Computed values

Formula; System; Method; Calculated energy band gap [eV]; expt.
2H-niobium diselenide; (0001) in-plane biaxial strain of +3%; HISS; 0.0; unstrained NbSe2 (P63/mmc): band gap 0 eV (a metal, no gap)